{"compound": "tetragonal niobium molybdenum germanide Nb2MoGe2", "space_group": "P4/mbm, #127", "method": "PBEsol with the coupling to phonons", "Sommerfeld constant γ [mJ/(mol K²)]": 12.24}
{"compound": "trigonal BiI3MgSe", "space_group": "P3m1, #156", "method": "r2SCAN+rVV10", "bulk modulus B0 [GPa]": 20}
{"compound": "orthorhombic chromium iridium vanadium oxide CrIr2V3O12", "space_group": "Cmm2, #35", "method": "r2SCAN+U", "bulk modulus B0 [GPa]": 258}
{"compound": "TeO3", "space_group": "R-3c", "method": "DFT-HSE06", "formation energy from the elements [eV per atom]": -0.78, "experiment": "formation enthalpy = -352 kJ/mol"}
{"compound": "monoclinic BHN", "space_group": "Cm, #8", "method": "r2SCAN+D4", "formation energy from the elements [eV per atom]": -0.84}
{"compound": "K2NaTaSe2S2", "space_group": "Fmm2", "method": "r2SCAN+rVV10", "formation energy from the elements [eV per atom]": -1.33}
{"compound": "HgZnGeS4", "space_group": "I-4", "method": "DFT-r2SCAN", "mean atomic volume [Å³/atom]": 22.4}
{"compound": "trigonal AsCdF7Hg2", "space_group": "P31c, #159", "method": "r2SCAN+rVV10", "total magnetic moment per atom [Bohr magnetons per atom]": 0.00}
{"compound": "cubic lithium oxide Li2O", "space_group": "Fm-3m, #225", "method": "DFT-r2SCAN", "theoretical density [g cm⁻³]": 2.08, "decomposition energy (negative if stable) [meV per atom]": -734, "E_coh per atom [eV per atom]": 3.98, "experiment": "density = 2013 kg/m³, or 2.013 g/cm³ (298 K), cohesive energy = 279 kcal/mol (298 K)"}
{"compound": "tetragonal Al2CTe", "space_group": "I-42d, #122", "method": "DFT-r2SCAN", "elastic shear modulus [GPa]": 60, "modulus of elasticity [GPa]": 148}
{"compound": "triclinic Cr5Ho13O42Sb6", "space_group": "P-1, #2", "method": "r2SCAN+U", "formation energy from the elements [eV per atom]": -3.06}
{"compound": "orthorhombic lutetium niobium oxide LuNbO3", "space_group": "Ima2, #46", "method": "r2SCAN+rVV10", "theoretical density [g cm⁻³]": 8.63, "decomposition energy (negative if stable) [meV per atom]": -48, "E_coh per atom [eV per atom]": 7.29}
{"compound": "CuHgInTe3", "space_group": "C2221", "method": "DFT-HSE06", "formation energy from the elements [eV per atom]": -0.38}
{"compound": "stibiocolumbite (NbO4Sb)", "method": "G0W0 with spin-orbit coupling", "calculated E_gap [eV]": 4.05, "experiment": "band gap = 3.1 eV (powder)"}
{"compound": "AgCuAl2Te4", "space_group": "I-4", "method": "a fit to the RPA's screening (on r2SCAN's bands)", "range-separation parameter μ [Å⁻¹]": 1.17}
{"compound": "cubic scandium selenide Sc3Se4", "space_group": "Pm-3m, #221", "method": "r2SCAN+rVV10", "formation energy from the elements [eV per atom]": -1.86}
{"compound": "BaCa(O2)2", "space_group": "P-1", "method": "PBE0", "total magnetic moment per atom [Bohr magnetons per atom]": 0.00}
{"compound": "Ba6Mg23Si", "space_group": "Fm-3m", "method": "r2SCAN, quasi-harmonic to first order", "direction-averaged linear expansion coefficient αL(300 K) computed with the r2SCAN functional [10⁻⁶/K]": 20.4, "Grüneisen γ (300 K, r²SCAN)": 1.21, "isochoric temperature derivative of pressure at 300 K from r2SCAN [MPa/K]": 1.62}
{"compound": "orthorhombic copper cadmium platinum oxide CuCdPt2O6", "space_group": "Cmmm, #65", "system": "temperature: 300", "method": "Boltzmann equation in the hybrid HSE06", "mean ratio of phonon linewidth to phonon frequency at 300 K from the Boltzmann equation with HSE06 force constants [%]": 0.64, "coherence (tunnelling) conductivity normalised to total κL at 300 K (HSE06 + BTE) [%]": 0.59}
{"compound": "tetragonal Ca4LiNaO2Sb2", "space_group": "P-4m2, #115", "method": "HSE06 with spin-orbit coupling where it matters, averaged at 300 K, over all directions", "direction-averaged hole mass from HSE06 [m₀]": 0.31}
{"compound": "ε-Ti2N", "space_group": "P42/mnm", "method": "r2SCAN, for the best-conducting or the mean polarisation", "remark": "above a zero of ε1 at 1.48 eV that is too damped to count", "lowest plasmon energy for the most conductive or the average polarisation [eV]": 9.32}
{"compound": "monoclinic tungsten oxide WO2", "space_group": "P21/m, #11", "method": "DFT-r2SCAN", "mean atomic volume [Å³/atom]": 12.3, "experiment": "WO2 (P21/c): volume = 11.09 Å³/atom (diffraction)"}
{"compound": "Pd2InSb", "space_group": "P4/mmm", "system": "(111) surface", "method": "DFT-PBEsol", "specific surface energy [J/m2]": 0.61}
{"compound": "hcp Xe", "space_group": "P63/mmc, #194", "method": "r2SCAN+rVV10", "mean atomic volume [Å³/atom]": 57.6}